Y₄CSn₂ (space group I4/mmm), (100) surface, 7.1 Å slab | r²SCAN | vacuum work function: 3.24 eV
Y₂Rh₃Si (space group P6₃/mmc), (10-10) surface, 9.5 Å slab | SG4 | vacuum work function: 3.10 eV
Zr₄InC₂S (space group P-6m2), (11-20) surface, 5.0 Å slab | GGA-PBEsol | vacuum work function: 3.55 eV
La₄ZnAl₂ (space group R-3m), (10-11) surface, 13.4 Å slab | HISS | vacuum work function: 3.03 eV
1T-PdSe2 (space group P-3m1), sheet, 3 layers | r²SCAN+rVV10 | vacuum work function: 5.32 eV; vs measured: PdSe2 (puckered pentagonal layered, Pbca): work function = 4.88 eV (film, 20 layers, Kelvin probe force microscopy)
TiRhAs (space group P-62m), (10-10) surface, 22.3 Å slab | HSE | vacuum work function: 3.87 eV
Ta₄Ru₅Zn (space group P4/mmm), (110) surface, 8.9 Å slab | HSE12 | vacuum work function: 4.77 eV
SrAu₂In (space group P6₃/mmc), (10-10) surface, 8.3 Å slab | HSE | vacuum work function: 3.39 eV
InSb₂Te₄ (space group R-3m), 2D slab, thickness of 2 layers | DFT-LDA | vacuum work function: 4.78 eV
Pt₃TeS₄Se, I(S) center (site 1 of 2) in a sheet, 1 of 16 replaced | MS0 (remark: doubtful) | vacuum work function: 4.20 eV
ordered In₀.₅Ga₀.₅Te, Pb(In) center in a sheet, 1 of 9 replaced | vdW-DF-cx (remark: doubtful) | vacuum work function: 4.38 eV
Cr₂ZrS₄ (space group C2/m), (001) surface, 10.8 Å slab | GGA-PBEsol | vacuum work function: 4.49 eV